Calculated properties

At the PET-OMat-S (machine-learned potential) level, FeCoPtNi (Cm) shows a volume of 12.5 A^3/atom.
According to PBE+D3(BJ), the (001) surface of rock-salt LiCl (Fm-3m) (12.7 Å film) has an E_vac − E_VBM of 6.96 eV.
At the DFT-PBEsol level, the (0001) rh-indium oxide surface (4.8 Å slab) shows an E_vac − E_CBM of 4.41 eV. Experimentally, In2O3 (Ia-3) has an electron affinity of 4.3 eV.
At the DFT-r2SCAN level, Sn₃GeO₈ (I4̄2m) (remark: doubtful: it includes the strain energy of another functional's geometry) shows a formation energy from the elements of -1.71 eV atom⁻¹.
According to DFT (LDA), a freestanding sheet of 1T-platinum diselenide (3 layers thick) (remark: doubtful) has an E_vac − E_F of 4.97 eV.
According to DFT (LDA), a neutral N-on-C antisite in Ti2CN (R-3m) (under +1.5% of biaxial strain in the (0001) plane ({111} on the underlying cubic axes), 28-atom cell, from the pure elements) has a defect formation energy of -2.48 eV.
At the TPSS level, Y on the Zr site in A15 Zr₃Sn (Pm3̄n) (1 out of 24) shows a N(E) within ~0.4 eV of E_F of 1.223 states/eV per atom.
At the SevenNet-0 (machine-learned potential) level, TiNbGe₂Si₂ (C2) shows a volume of 15.5 A^3/atom.
According to DFT-PBEsol, a neutral Bi-on-Te antisite (site 2 of 7) in GeBi3SbTe7 (P3m1) (36-atom cell) (remark: doubtful) has a net μ_spin per cell of 0.003 μ_B and a maximum local spin moment of 0.000 μ_B.
At the PBE+D3(BJ) level, a freestanding sheet of BiSb₃Se₂Te₄ (Cm) (1 layer thick) shows a formation energy from the elements of -0.14 eV atom⁻¹.
According to DFT-PBEsol, the (010) YInB₂N₄ surface (Cm) (5.8 Å slab) has an E_vac − E_VBM of 4.23 eV.
At the WC level, CoPtPd₄Ni₂ (R3m) shows a N(E) within ~0.4 eV of E_F of 1.359 states/eV per atom, a spin polarisation near the Fermi level of -47.19 % and a maximum local spin moment of 1.963 μ_B.
According to DFT-PBEsol, the (11-20) surface of VNbC2 (P-6m2) (5.9 Å film) has an E_vac − E_F of 3.72 eV.
At the DFT-r2SCAN level, ScSbSe₂Te (R3m) (remark: doubtful) shows an electron effective mass of 0.53 m_0.
At the revPBE level, the (110) surface of B2 ScAg (Pm-3m) (7.2 Å film) shows a N(E) within ~0.2 eV of E_F of 1.194 states/eV per atom.
At the PET-OMat-S (machine-learned potential) level, the (11-20) surface of InGaAlP3 (P3m1) (5.9 Å film) shows a γ_surf of 0.73 J m-2.
According to AM05, Ge₉Si₂₅P₂ (Cm) (closely spaced dopants) (remark: doubtful: it includes the strain energy of another functional's geometry) has a binding energy E_b of the defect pair (negative for attraction) of -0.033 eV.
According to PET-OMat-S (machine-learned potential), the (101̄1) silicon dicarbide surface (P3̄m1) (11.9 Å slab) has a γ_surf of 2.16 J m-2.
According to DFT-PBE, the (010) surface of Zn3SSeTe (Cm) (8.2 Å film) has an E_vac − E_CBM of 3.67 eV.
At the PBE0 level, the (001) surface of FeSiO3 (C2/c) (9.9 Å film) shows a maximum local spin moment of 3.574 μ_B.
At the DFT (LDA) level, the (100) rutile hafnium oxide surface (12.0 Å slab) shows an E_vac − E_CBM of 4.03 eV. Experimentally, HfO2 (phase not stated) has an electron affinity of 2.5 eV.
According to PET-MAD-S 1.6 (machine-learned potential), HgZn2SeTe2 (P3m1) has a Hill shear modulus of 20.03 GPa, a Young's modulus E in the Hill approximation of 52.53 GPa, a C11 of 74.01 GPa, a C12 of 30.55 GPa, a C13 of 29.89 GPa and a C33 of 89.58 GPa.
At the WC level, TaWMoSi₆ (Fmm2) (remark: doubtful: the average over energy may be far from the value at the Fermi level itself, and can even change the other way) shows a N(E) within ~0.4 eV of E_F of 0.253 states/eV per atom.
According to DFT-PBEsol, a neutral N vacancy defect in tungsten mononitride (P3m1) (biaxially strained by +1% in the (0001) plane, cell of 36 atoms) has a N(E) within ~0.4 eV of E_F of 0.462 states/eV per atom.
At the DFT-PBEsol level, a neutral Ti vacancy defect in Cu₂CdTiS₄ (I4̄2m) (relative to the pure elements, supercell of 32 atoms) shows a defect formation energy of 6.16 eV.
At the rev-vdW-DF2 level, bismuth sulfide (R3̄m) shows a volume of 26.1 A^3/atom. As measured, Bi2S3 (Pnma) has a volume of 25.11 Å³/atom (diffraction).
At the DFT-PBE level, the (110) SnPb₂S₃ surface (I4/mmm) (6.0 Å slab) shows an E_vac − E_CBM of 2.91 eV.
According to DFT-r2SCAN, the (11-20) surface of In4AlP5 (R3m) (8.3 Å film) has an E_vac − E_VBM of 5.60 eV.
According to DFT-PBEsol, Mn on the Fe site (site 1 of 2) in Fe₃CoB₄ (Amm2) (1 out of 9) has a unit cell dimension a of 5.958 Å, a length of lattice vector b of 2.835 Å, a unit cell dimension c of 7.323 Å, a ⟨d⟩ from the doped site to its 7 NNs of 2.137 Å and a relative variation of the volume per atom of 0.575 %.
At the PET-MAD-S 1.6 (machine-learned potential) level, InGaAlPAs2 (Cc) shows a volume of 23.7 A^3/atom.
According to DFT-PBE, Mo₃CrN₄ (P3̄m1) (remark: doubtful) has a N(E) within ~0.2 eV of E_F of 0.504 states/eV per atom, a Hill shear modulus of 215.0 GPa, a Young's modulus E in the Hill approximation of 534.5 GPa, a C11 of 599.1 GPa, a C12 of 197.2 GPa and a C13 of 198.0 GPa.
According to DFT-r2SCAN, Ti₂FeCo₂Ga (Cmcm) (remark: doubtful: it includes the strain energy of another functional's geometry) has a formation energy referenced to the P63/mmc phases of Ti₂Fe₃Ga and Ti₂Co₃Ga of -42.07 meV per atom.